DFT results

## CO14 (R-3m, rhombohedral)
HSE06+D3 results
remark: doubtful: two programs disagree under rVV10
volume per atom: 14 Å3/atom

## CH7N7O4 (Pc)
r2SCAN+D3(BJ)-ATM results
volume per atom: 9 Å3/atom
experiment: volume 9.59 Å³/atom (293 K, diffraction)

## YPt3Ge (P4mm, tetragonal)
r2SCAN-L results
volume per atom: 19 Å3/atom

## GaSnBi (I4mm, tetragonal), under biaxial strain of +1% in the (100) plane
PET-OMAD-S (machine-learned potential) results
volume per atom: 25 Å3/atom